Calculated properties

* Sc2Rh5AlB2 (#127): r2SCAN atomic volume 13.1 Å^3/atom
* Eu3CmV4O16 (C222): r2SCAN atomic volume 14.0 Å^3/atom
* La4As2PTe (#10): r2SCAN+rVV10 atomic volume 30.0 Å^3/atom
* LiIBr5 (#2): r2SCAN+rVV10 atomic volume 32.4 Å^3/atom
* Li2BaGeSe2S2 (C2): r2SCAN atomic volume 24.3 Å^3/atom
* SrPtSn2Ge (#107): r2SCAN atomic volume 24.2 Å^3/atom
* LiTh2Ir4Si3 (P-4m2): r2SCAN atomic volume 17.2 Å^3/atom
* dicalcium pyrophosphate (#14): r2SCAN atomic volume 13.0 Å^3/atom; vs lab value: Ca2P2O7 (P41): volume = 12.27 Å³/atom (diffraction)
* RhSeF (C2/m): r2SCAN+rVV10 atomic volume 16.7 Å^3/atom
* PtCu3 (Pm-3m): r2SCAN atomic volume 12.5 Å^3/atom
* scheelite-type LiEuF4: r2SCAN atomic volume 12.5 Å^3/atom
* C7H7NO4S (#14): r2SCAN+rVV10 atomic volume 9.7 Å^3/atom
* CaCoTeO6 (#9): r2SCAN+U atomic volume 12.2 Å^3/atom
* NaCaCeCl6 (#163): r2SCAN+U atomic volume 29.3 Å^3/atom
* NaNpO2(CO3) (#31): r2SCAN+U atomic volume 14.2 Å^3/atom; vs lab value: volume = 14.16 Å³/atom (diffraction)
* CaRuIrP2 (P3221): r2SCAN atomic volume 17.6 Å^3/atom